Ge5 Si1 Ti10 [I422] by DFT (r2SCAN) => mass density 5.75 g/cm3, decomposition energy (negative if stable) 20 meV atom⁻¹, cohesive energy of the solid 5.17 eV/atom, electronic DOS g(E_F) 0.57 per eV per atom
orthorhombic YF3 [Pnma], (010) slab by DFT (r2SCAN) => surface formation energy 0.65 J/m^2
Au4 Sc1 [I4/m] by DFT (r2SCAN) => r2SCAN resistivity of a square wire of width 8 nm at 300 K 27.5 micro-ohm cm
TlGeTe2 [P21/c] by r2SCAN+rVV10 => cell volume per atom 35.4 Å^3/atom
Ca2 S8 Tm5 [I4/mmm] by r2SCAN, from the optical spectrum => free-carrier plasma frequency ω_p 4.28 eV
As2 Mg1 Zn1 [Pca21] by G0W0 with spin-orbit coupling => calculated band gap E_g 1.11 eV
B2 Hf2 N1 [P63/mmc], spin-orbit: if heavy by the Boltzmann equation for a metal (on r2SCAN's electron-phonon coupling, with PBEsol's spin-orbit correction) => intrinsic (phonon-limited) resistivity ρ at 300 K 25.81 micro-ohm cm, electrical resistivity due to phonon scattering at 300 K in the direction of highest conductivity (r²SCAN plus any spin-orbit coupling correction) 23.37 micro-ohm cm, ratio of worst-direction to best-direction resistivity in r2SCAN, after any SOC correction 1.16, electronic mean free path ℓ at T = 300 K from r²SCAN, with any spin–orbit coupling correction included 5.2 nm, Drude relaxation time at 300 K (r2SCAN, with any spin-orbit correction) 7.9 fs, r2SCAN square-wire resistivity ρ (w = 8 nm, T = 300 K, any SOC correction included) 35.9 micro-ohm cm
Fe2 H13 Mn5 [P-31c] by DFT (r2SCAN) => cell volume per atom 7.4 Å^3/atom
C2 O2 Ti3 [R-3m], (0001) slab by DFT (r2SCAN) => E_vac − E_F 5.89 eV
Mg6HgZn3 [P63mc] by DFT (r2SCAN) => bulk modulus B 53 GPa
As4 Co4 Na3 [I-43m] by DFT (r2SCAN) => cell volume per atom 16.6 Å^3/atom
In4 Rh3 Ru1 [Im-3m], spin-orbit: if heavy by phonons alone in r2SCAN, at 300 K => r2SCAN electron-phonon resistivity at 300 K, SOC-corrected where applicable 3.81 micro-ohm cm, electronic mean free path ℓ at T = 300 K from r²SCAN, with any spin–orbit coupling correction included 68.7 nm
Fe3 Mn2 Rh3 [P-4m2], start: PBEsol by G₀W₀@PBEsol => τ_e at 2 eV (G₀W₀, PBEsol starting point) 2.9 fs, inelastic mean free path λ for electrons at 2 eV from one-shot GW with a PBEsol starting point 0.7 nm, PBEsol+G0W0 quasiparticle lifetime of holes 2 eV below the Fermi level 3.2 fs, hole inelastic mean free path at 2 eV (G0W0 on top of PBEsol) 0.7 nm, inelastic mean free path λ for electrons at 5 eV from one-shot GW with a PBEsol starting point 1.1 nm, IMFP of majority-spin electrons relative to minority-spin electrons at 2 eV (single-shot GW, PBEsol orbitals) 29.8
Tm2CdO2Cl4 [P-3m1] by r2SCAN+D4 => average sound velocity v_m 1.69 km s⁻¹, longitudinal sound velocity along the fastest direction 4.41 km s⁻¹, minimum sound velocity over all directions 1.07 km s⁻¹, acoustic impedance Z (polycrystal) 17.5 MRayl, Cahill's glass limit of the phonon thermal conductivity at 300 K 0.47 W/m-K
Ge1 N1 Na1 [R3m], (11-20) slab by r2SCAN+rVV10 => surface formation energy 0.97 J/m^2
Sn2TeSe [P21/c], temperature: 300 by Boltzmann equation in r2SCAN+rVV10 => κ_l,avg (300 K, phonon BTE, r2SCAN) 0.99 W/m-K, lowest principal lattice thermal conductivity at 300 K from the phonon Boltzmann equation with r2SCAN force constants 0.66 W/m-K, r2SCAN Boltzmann-transport lattice thermal conductivity anisotropy (highest/lowest direction) at 300 K 2.11, average phonon linewidth-to-frequency ratio at 300 K from the Boltzmann transport equation with r2SCAN 1.98 %, ratio of coherence conductivity κ_c to total lattice thermal conductivity κ_L at 300 K (BTE with the r2SCAN functional) 8.89 %
In1 Li2 N2 O2 P1 [Pmn21] by hybrid DFT (HSE06) => formation energy -1.32 eV/atom
K3 Na1 O6 Sn4 [R3] by r2SCAN+rVV10 => formation energy -1.60 eV/atom
I4 O1 W1 [I4/m] by DFT (r2SCAN) => shear modulus G 12 GPa, Young's modulus 31 GPa
As2 Ba4 Se1 [I-42d], temperature: 600, bands: hse06, carriers: holes, doping: 19 by AMSET without the carriers' screening of phonons (r2SCAN's bands fitted to HSE06's, with spin-orbit coupling) => p-type Seebeck coefficient S (10¹⁹ cm⁻³, 600 K, AMSET) 413 μV K⁻¹, p-type PF_max (AMSET, 600 K) 3.0 μW/(cm K²), doping-optimised p-type AMSET power factor along the most favourable axis at 600 K 3.0 μW/(cm K²), thermoelectric power factor (PF) anisotropy ratio, best/worst axis, with hole doping optimized for the best axis (AMSET, T = 600 K) 1.0, maximum p-type thermoelectric figure of merit at 600 K (assumed κ_L) 0.17
wolframite NiWO4 by r2SCAN+U => bulk modulus B 175 GPa [experiment: bulk modulus = 137 GPa (monoclinic wolframite, powder, high-pressure synchrotron XRD)]
B2 Ir1 La2 [Immm] by DFT (PBEsol) => mass density 7.04 g/cm3, decomposition energy (negative if stable) 433 meV atom⁻¹, electronic DOS g(E_F) 0.76 per eV per atom
Ga6W7(PO4)6Te14 [P3] by r2SCAN with spin-orbit coupling => r2SCAN spin splitting at the valence band maximum 459 meV, spin splitting at the bottom of the conduction band with the r2SCAN meta-GGA 188 meV, r2SCAN VBM valley splitting 459 meV
Cs1 I2 Lu1 O3 Se1 [P21/m] by hybrid DFT (HSE06) => cell volume per atom 29.1 Å^3/atom
Cu3 Mo1 O6 [P1] by Boltzmann equation in r2SCAN+U => r2SCAN+U coherence fraction κ_C/(κ_P + κ_C) at 300 K 19 %, mean fractional phonon linewidth ⟨Γ/ω⟩ at T = 300 K from r²SCAN+U 4.5 %
MgNi3O7 [R-3], temperature: 300 by Boltzmann equation in r2SCAN => κ_l,avg (300 K, phonon BTE, r2SCAN) 34.65 W/m-K, minimum over directions of the r2SCAN lattice thermal conductivity (LTC) at 300 K 6.70 W/m-K, ratio of the largest to the smallest principal lattice thermal conductivity at 300 K calculated with r2SCAN 7.3, mode-averaged phonon linewidth normalized by frequency at 300 K with the r2SCAN meta-GGA 0.6 %, ratio of coherence conductivity κ_c to total lattice thermal conductivity κ_L at 300 K (BTE with the r2SCAN functional) 1.34 %
Ge2 Hf2 Ni1 Pd1 [P-4m2] by DFT (r2SCAN) => formation energy -0.78 eV/atom
Ag7 Mg1 [Fm-3m] by DFT (r2SCAN) => shear modulus G 16 GPa, Young's modulus 47 GPa
NiIr2Sn3 [P-6m2] by Meep, on r2SCAN => dense-line contrast of the mask 93.9 %, mask-induced best-focus difference between two pitches 6.8 nm
V6O7 [R-3] by DFT (r2SCAN) => formation energy -2.42 eV/atom
Ac4 Si3 [I-43d] by hybrid DFT (HSE06) => calculated band gap E_g 0.00 eV
Dy1 Mg1 Sn1 [I4/mmm] by isotropic Eliashberg theory in r2SCAN => isotropic Migdal–Eliashberg critical temperature 0.0 K